trigonal TlAl(SO4)2 (aluminum thallium sulfate) (P-3, trigonal)
functional: r2SCAN meta-GGA
computed min. direct gap: 5.74 eV

orthorhombic Cu2ZnSiSe4 (copper zinc silicon selenide) (Pnma, orthorhombic)
functional: HSE06 hybrid DFT
computed min. direct gap: 1.71 eV
measured: Cu2ZnSiSe4 (wurtz-stannite, Pmn21): smallest direct gap = 2.35 eV (300 K)

GaSbO4 (P-421m)
functional: r²SCAN+rVV10
computed min. direct gap: 1.95 eV

orthorhombic Sr3InP3 (strontium indium phosphide) (Pnma, orthorhombic)
functional: HSE06 hybrid DFT
computed min. direct gap: 1.44 eV

chalcopyrite magnesium silicon diphosphide
functional: HSE06 hybrid DFT
computed min. direct gap: 1.97 eV
measured: band gap = 2.34 eV (chalcopyrite, UV-vis-NIR transmittance)

Pb2(BF4)F3 (Cm)
functional: HSE06+D3
computed min. direct gap: 6.78 eV
ρ_calc: 6.04 g/cm3
ΔE vs. competing phases: 11 meV per atom

Ba2SrBr6 (Immm)
functional: HSE06 hybrid DFT
computed min. direct gap: 5.73 eV

monoclinic ThN2H2 (P2_1/c, monoclinic)
functional: HSE06 hybrid DFT
computed min. direct gap: 3.89 eV